{"formula": "HfBiSb", "sg": "P4/nmm, No. 129", "case": "superlattice with 1/1 periodicity", "xc": "PBEsol", "bulk modulus K [GPa]": 87}
{"formula": "In₂BrCl", "sg": "P4/mmm, No. 123", "case": "superlattice with 1/1 periodicity", "xc": "r2SCAN", "hole eff. mass (directional harmonic avg.) [m_e]": 0.246}
{"formula": "Rb₂ZrI₃Br₃", "sg": "R3̄m, No. 166", "case": "superlattice with 2/2 periodicity", "xc": "r²SCAN0", "calculated energy gap [eV]": 3.93}
{"formula": "Zn2Ga2O5", "sg": "R3m", "xc": "PBEsol", "E_f [eV per atom]": -1.72}
{"formula": "RbAuC2", "sg": "P42/mmc", "xc": "HSE06", "unit cell dimension a [Å]": 5.181, "lattice parameter c [Å]": 8.367, "ρ_calc [g cm⁻³]": 4.531, "mean NN distance [Å]": 1.957, "mean Au–neighbor distance (2 nearest neighbors) [Å]": 1.973}
{"formula": "Pt₂Co₃Cu₃", "sg": "R3̄m, No. 166", "case": "superlattice with 2/2 periodicity", "xc": "MACE-MPA-0 (machine-learned potential)", "E_f [eV per atom]": -0.08}
{"formula": "InHS", "sg": "P1̄, No. 2", "xc": "r²SCAN+D3(BJ)", "hole eff. mass (directional harmonic avg.) [m_e]": 2.173}
{"formula": "Hf3Ti3Te4Se2", "sg": "R32", "case": "1 + 1 superlattice", "xc": "PBEsol", "average volume per atom [Å^3/atom]": 20.3}
{"formula": "Zr₈Rh₂FeNi", "sg": "P42₁2, No. 90", "case": "superlattice with 2/2 periodicity", "xc": "LDA", "density of states within about 0.4 eV of the Fermi energy [states/eV per atom]": 1.215}
{"formula": "SrNi₂Ge", "sg": "R3̄m, No. 166", "xc": "r2SCAN", "unit cell dimension a [Å]": 4.096, "lattice parameter c [Å]": 15.73, "ρ_calc [g cm⁻³]": 6.051, "mean NN distance [Å]": 2.531, "mean Ni–neighbor distance (6 nearest neighbors) [Å]": 2.424}
{"formula": "SrLaLiSTe₂", "sg": "Cmcm, No. 63", "xc": "PBEsol", "calculated energy gap [eV]": 0.86}
{"formula": "Ti₂Au", "sg": "I4/mmm, No. 139", "xc": "WC", "density of states within about 0.4 eV of the Fermi energy [states/eV per atom]": 0.804}
{"formula": "Nb₂IrPtSi₂", "sg": "Pmc2₁, No. 26", "case": "superlattice with 1/1 periodicity", "xc": "r2SCAN", "density of states within about 0.4 eV of the Fermi energy [states/eV per atom]": 0.445}
{"formula": "YNi₂SiGe", "sg": "P4/nmm, No. 129", "case": "superlattice with 1/1 periodicity", "xc": "MACE-MPA-0 (machine-learned potential)", "bulk modulus K [GPa]": 121}
{"formula": "CsSrSb", "sg": "P4/nmm, No. 129", "xc": "mBEEF", "hole eff. mass (directional harmonic avg.) [m_e]": 1.205}
{"formula": "MoCrNi", "sg": "Imma", "xc": "r2SCAN", "ρ_calc [g cm⁻³]": 9.244, "mean NN distance [Å]": 2.459, "unit cell dimension a [Å]": 4.560, "length of lattice vector b [Å]": 4.766, "lattice parameter c [Å]": 6.832, "mean Mo–neighbor distance (16 nearest neighbors) [Å]": 2.798}
{"formula": "CoNi₃Se₂S₂", "sg": "Cmm2, No. 35", "case": "superlattice with 1/1 periodicity", "xc": "WC", "density of states within about 0.4 eV of the Fermi energy [states/eV per atom]": 0.822, "spin polarization near the Fermi level [%]": 8.30, "highest spin moment of any atom [μ_B]": 0.938}
{"formula": "CoPdNi₂", "sg": "R3̄m, No. 166", "xc": "PBEsol+DMFT", "largest long-lived d-shell local moment in the paramagnetic state [μ_B]": 1.252, "largest instantaneous d-shell magnetic moment [μ_B]": 1.770, "effective mass enhancement": 2.749}
{"formula": "Sc6SiGeS4", "sg": "Pmmm", "case": "1 + 1 superlattice", "xc": "SevenNet-0 (machine-learned potential)", "Hill shear modulus [GPa]": 30.95, "Young's modulus E in the Hill approximation [GPa]": 82.54, "Poisson's ratio (Hill)": 0.334, "longitudinal acoustic velocity (polycrystalline average) [km/s]": 5.828, "v_t (polycrystal) [km/s]": 2.913, "θ_D^el [K]": 365.1}
{"formula": "Cu₄Ge₂Se₃S₃", "sg": "Pmm2, No. 25", "case": "superlattice with 2/2 periodicity", "xc": "r2SCAN", "density of states within about 0.4 eV of the Fermi energy [states/eV per atom]": 0.146}
{"formula": "Fe₆AlCd", "sg": "Pm3̄, No. 200", "case": "superlattice with 1/1 periodicity", "xc": "LDA", "net spin moment [μB per atom]": 1.59}
{"formula": "Fe₆Al₂N", "sg": "P4/mmm, No. 123", "xc": "PBEsol", "net spin moment [μB per atom]": 0.96}
{"formula": "cobalt monoselenide (CoSe)", "case": "free-standing 2D crystal, two monolayers in the same orientation, selenium above selenium", "xc": "optB86b-vdW", "work function Φ [eV]": 4.54}
{"formula": "B2 PtAl", "sg": "Pm3̄m, No. 221", "xc": "LDA", "remark": "doubtful: it includes the strain energy of another functional's geometry", "E_f [eV per atom]": -0.97, "lab value": "PtAl (P213): formation enthalpy = -199.9 kJ/mol (quoted from the de Boer and Pretorius compilations)"}